{"formula": "HgTiO3 (mercury titanate)", "sg": "C2/m", "xc": "r2SCAN meta-GGA", "average volume per atom [Å3/atom]": 13}
{"formula": "Ba8Hf3Sb4O24", "sg": "Cmmm", "xc": "r2SCAN meta-GGA", "average volume per atom [Å3/atom]": 15}
{"formula": "MgZr4Al3C5Bi2", "sg": "P-6m2", "xc": "r2SCAN meta-GGA", "average volume per atom [Å3/atom]": 16}
{"formula": "YInO3 (yttrium indium oxide)", "sg": "P63cm", "xc": "r2SCAN, of the electrons alone, at long wavelengths", "birefringence magnitude": 0.028, "index of refraction (n)": 2.013}
{"formula": "BaCdSiTe4", "sg": "Ama2", "xc": "r2SCAN+rVV10", "density [g/cm3]": 5.23, "E_hull (compound itself excluded from the hull) [meV/atom]": 2, "cohesion energy [eV atom⁻¹]": 3.45}
{"formula": "LiNi5Sn3", "sg": "P63/mcm", "case": "(10-10) surface, no spin", "xc": "r2SCAN meta-GGA", "surface energy σ [J/m2]": 1.0}
{"formula": "warwickite-type MgScO(BO3)", "xc": "HSE06 hybrid DFT", "calculated minimum direct energy gap [eV]": 5.79}
{"formula": "Ni5AlSe", "sg": "P4/mmm", "xc": "r2SCAN meta-GGA", "density [g/cm3]": 7.78, "E_hull (compound itself excluded from the hull) [meV/atom]": 198, "cohesion energy [eV atom⁻¹]": 4.37, "total density of states (TDOS) at E_F [per eV per atom]": 0.80}
{"formula": "Y2Cd5O8", "sg": "Immm", "xc": "HSE06 hybrid DFT", "calculated minimum direct energy gap [eV]": 1.72}
{"formula": "CdSiO3", "sg": "P-1", "xc": "r2SCAN meta-GGA", "average volume per atom [Å3/atom]": 13, "experimental value": "CdSiO3 (P21/c): volume = 12.62 Å³/atom (293 K, diffraction)"}
{"formula": "ScHfZrAl (010)", "sg": "Pmmm", "xc": "r2SCAN meta-GGA", "surface energy σ [J/m2]": 1.7}
{"formula": "cubic sodium molybdate", "xc": "r2SCAN meta-GGA", "r2SCAN electronic dielectric constant": 2.81}